DFT results

GGA-PBEsol run on SrCu2Si2 (I4/mmm), (103) surface finished: vacuum work function = 3.6 eV
r2SCAN+rVV10 run on Pd13Ge2 (-211) (P-1) finished: vacuum work function = 5.0 eV
phonons alone in r2SCAN, at 300 K run on Sc8TiN6 (R-3) finished: electron λ_mfp (300 K, r2SCAN) = 7.4 nm
r²SCAN run on Sc4TiS8 (R-3m) finished: cell volume per atom = 21 Å³/atom
r2SCAN+U run on SrCaCrNbO6 (Pc) (remark: without scattering by spins) finished: κph,a (600 K, r2SCAN+U BTE) = 2.67 W/mK, lattice contribution to the thermal conductivity along b at 600 K (Peierls–Boltzmann equation, r2SCAN with a Hubbard U correction) = 2.60 W/mK, lattice thermal conductivity along the c axis at 600 K (BTE, r2SCAN+U) = 2.66 W/mK, phonon thermal conductivity κph in the direction where it is highest, from the Boltzmann equation with r2SCAN+U at 600 K = 2.68 W/mK, r2SCAN+U BTE mean phonon thermal conductivity at 600 K neglecting phonon-isotope scattering = 2.65 W/mK
r2SCAN+rVV10 run on Mg4TeSe3 (R3m) finished: phononic thermal conductivity κph parallel to the crystallographic a axis at room temperature from the BTE at the r2SCAN level = 13.27 W/mK, κL along b at room temperature (r2SCAN, phonon BTE) = 13.27 W/mK, c-axis lattice thermal conductivity at room temperature from the Boltzmann transport equation with r2SCAN = 8.16 W/mK, cutoff MFP giving half of the total lattice thermal conductivity at room temperature by the BTE with the r2SCAN meta-GGA = 63.7 nm, isotropic average of the lattice thermal conductivity tensor at room temperature without isotopic disorder (phonon Boltzmann equation, r2SCAN meta-GGA) = 12.38 W/mK, relative weight of four-phonon processes in the scattering of heat-conducting phonons at room temperature (r2SCAN Boltzmann transport) = 17.1 %
GGA-PBEsol run on KBa4O5 (Immm), wavelength: 633, thickness: 10 finished: polarization contrast in reflectance at 633 nm = 5 points
the Bethe-Salpeter equation for an X-ray absorption spectrum (on r2SCAN's bands) run on baddeleyite-type NbON (P21/c) finished: BSE-calculated cross-section σ at the first peak of the oxygen K-edge NEXAFS spectrum = 1.52 Mb
r²SCAN run on Tb3Ni6Ga2 (Im-3m) finished: electron-phonon resistivity at 300 K = 130 μΩ·cm
r²SCAN run on 6H-barium ruthenium trioxide (P6_3/mmc) finished: shear modulus G = 62 GPa, Young's modulus (Y) = 163 GPa
Meep, on r2SCAN run on Y3HfN4 (Cmmm) finished: image contrast of the mask's dense lines = 99.9 %, mask ΔBF between two pitches = 13.3 nm
r²SCAN run on Sc2GeO5 (C2/c) finished: cell volume per atom = 13 Å³/atom; vs observed: volume = 12.69 Å³/atom (diffraction)
r2SCAN+rVV10 run on KLaTe2 (R-3m) finished: E_form = -1.7 eV/atom
HSE run on Ba8Zr3Sb4O24 (P-3m1) finished: cell volume per atom = 14 Å³/atom
r²SCAN run on Cr2SiB2 (Cmmm) finished: magnetic moment = 0.0 μB per atom
GGA-PBEsol run on Pd5Se2 (C2/c) finished: square-wire resistivity ρ (w = 8 nm, T = 300 K) = 112.9 μΩ·cm
r²SCAN run on Ti5CuBi3 (P63/mcm), (21-30) surface finished: surface energy = 1.2 J/m2
r2SCAN, from the optical spectrum run on D022 titanium trialuminide finished: plasma frequency of the conduction electrons = 4.41 eV
r2SCAN+rVV10 run on PtSnTe (Pca2_1) finished: E_form = -0.6 eV/atom
HSE run on Sb2TeBr (R-3m) (remark: without spin-orbit coupling) finished: calculated electronic band gap = 0.3 eV
r²SCAN run on Sr2F5 (R3m), (10-14) surface (remark: may be polar) finished: surface energy = 0.5 J/m2
the Boltzmann equation for a metal (on r2SCAN's electron-phonon coupling, with PBEsol's spin-orbit correction) run on Hf2AlC MAX phase (P6_3/mmc) finished: r2SCAN electron mean free path at room temperature, including any spin-orbit correction = 11.0 nm, r2SCAN electron-phonon resistivity at room temperature, SOC-corrected where applicable = 16.48 μΩ·cm, 300 K resistivity of 8-nm-wide square nanowires from r2SCAN, corrected for spin-orbit interaction where applicable = 22.1 μΩ·cm, electron transport relaxation time τtr at room temperature (Drude model, r2SCAN, incl. any SOC correction) = 16.7 fs, resistivity along the most resistive direction divided by that along the least resistive (r²SCAN, any spin-orbit correction included) = 4.36, phonon-limited resistivity at room temperature along the most conductive direction (r2SCAN, with any spin-orbit correction) = 12.25 μΩ·cm
r2SCAN+rVV10 run on Tb3AlS6 (021) (Cmc2_1) finished: surface energy = 0.8 J/m2
r²SCAN run on copper(I) tetracyanoborate (P-43m) finished: E_form = 0.2 eV/atom